When Zr₂Te₇ [P3̄1m, #162] is calculated with r2SCAN+rVV10, the ρ_calc is 6.09 g/cc, the E_hull (compound itself excluded from the hull) is 102 meV per atom and the cohesive energy of the solid is 3.92 eV/atom.
When a (111̄)-oriented surface of Li₃Pr₂(BO₃)₃ [P2₁/c, #14] is calculated with r²SCAN, the E_surf is 0.91 J/m2.
Measurements on PtGe (Pnma) find a volume of 16.14 Å³/atom (diffraction). We ran r²SCAN on MnP-type PtGe [Pnma] and found that its mean atomic volume is 16.4 Å3/atom.
We ran r2SCAN+rVV10 on Na₃Ga₃SiSe₈ [P422, #89] and found that its G is 15 GPa and its elastic modulus is 38 GPa.
When W₂Ir₇Tl [I4/mmm, #139] is calculated with r²SCAN, the mean atomic volume is 16.4 Å3/atom.
When Cs4CaH4S [I4/m] is calculated with G₀W₀@r2SCAN (with r2SCAN's spin-orbit coupling added), the minimum vertical band gap from one-shot GW with spin-orbit coupling is 4.96 eV and the calculated energy of the minimum direct gap above E_g in G₀W₀ with SO coupling is 0.22 eV.
When NaPrO₂ [I4₁/amd, #141] is calculated with r2SCAN+rVV10, without spin-orbit coupling, averaged at 300 K, over all directions, the direction-averaged hole mass is 0.98 m_0.
When Rb₄Sr₂ZrNbO₇N [P1, #1] is calculated with r2SCAN+rVV10, the ρ_calc is 4.16 g/cc, the E_hull (compound itself excluded from the hull) is 71 meV per atom and the cohesive energy of the solid is 5.23 eV/atom.
We ran r²SCAN on BaSrTi₂O₆ [Fm3̄m, #225] and found that its mean atomic volume is 12.3 Å3/atom.
When the (100) surface of AgCu9Be5Si5Te20 [I-4] is calculated with r2SCAN+rVV10, the E_surf is 0.64 J/m2.
We ran LDA on the (013) surface of TaIr2 [Pnma] and found that its work function Φ is 5.33 eV.
When Hf₂Nb₄Ge₃C₄ [P6̄m2, #187] is calculated with r²SCAN, the calculated VBM–CBM gap is 0.00 eV.